Task: estimate the SevenNet-0+D3(BJ) (machine-learned potential) result for rhombohedral Ni2TiZrSi2 (R3m) (cell parameters taken from ZrTiPt2Si2).
Answer: C44 37.08 GPa, Poisson's ratio from the Hill-averaged bulk and shear moduli 0.310, polycrystalline P-wave velocity 4.970 km s⁻¹, S-wave velocity of the polycrystalline material 2.608 km s⁻¹ and elastic-constant Debye temperature TD 333.4 K

Q: What does r2SCAN meta-GGA give for trigonal Mo3V2Nb4 (P-3m1) (+2% (0001) biaxial strain)?
A: The density of states within about 0.2 eV of the Fermi energy is 1.014 states/eV per atom and the mean biaxial stress (tension positive) is 4.934 GPa.

Task: estimate the optB86b-vdW result for trigonal Pt3TaS3Se5 (P3m1).
Answer: calculated energy band gap 0.00 eV

Task: estimate the MACE-MPA-0+D3(BJ) (machine-learned potential) result for tetragonal TiCdK2O4 (I-4) ([001]–[110] shear strain: +3.38%).
Answer: strain-induced change in total energy 1.514 meV atom⁻¹ and shear stress component 0.802 GPa

Q: What does PET-MAD-S 1.6+D3(BJ) (machine-learned potential) give for tetragonal Cd4S2SeTe (I-42m)?
A: The S-wave velocity of the polycrystalline material is 1.647 km s⁻¹ and the elastic-constant Debye temperature TD is 182.2 K.

Task: estimate the r2SCAN meta-GGA result for cubic CuCo4Ti (F-43m) (cell parameters taken from TiCo4Pt) (remark: doubtful).
Answer: C44 72.84 GPa, largest local spin magnetic moment μ_spin 1.814 μB, Poisson's ratio from the Hill-averaged bulk and shear moduli 0.333, polycrystalline P-wave velocity 5.469 km s⁻¹, S-wave velocity of the polycrystalline material 2.738 km s⁻¹ and elastic-constant Debye temperature TD 395.7 K

Q: What does DFT (PBEsol) give for tetragonal Zr4N2O5 (I4cm) (+1% (110) biaxial strain)?
A: The calculated energy band gap is 2.30 eV.

Experimentally, HfSi (Pnma) has a volume of 16.97 Å³/atom (diffraction).
Task: estimate the r2SCAN meta-GGA result for cubic HfSi (F-43m).
Answer: volume per atom 27.5 A^3/atom

Task: estimate the vdW-DF-C09 result for cubic Cu3AsSe4 (P-43m) (uniaxially strained by -2% along [001]).
Answer: volume per atom 21.6 A^3/atom

Task: estimate the HSE06 hybrid DFT result for orthorhombic AlGa6AsSb6 (Imm2).
Answer: formation energy -0.28 eV atom⁻¹

As measured, AgEu (Pnma) has a volume of 29.95 Å³/atom (diffraction).
Task: estimate the HSE06 hybrid DFT result for orthorhombic AgEu (Pnma).
Answer: volume per atom 31.4 A^3/atom

Task: estimate the PET-OMat-S (machine-learned potential) result for tetragonal Rb2TeCl4I2 (I4/m) (cell parameters taken from Cs2TeCl4I2).
Answer: C44 3.01 GPa, Poisson's ratio from the Hill-averaged bulk and shear moduli 0.183, polycrystalline P-wave velocity 1.480 km s⁻¹, S-wave velocity of the polycrystalline material 0.922 km s⁻¹ and elastic-constant Debye temperature TD 87.18 K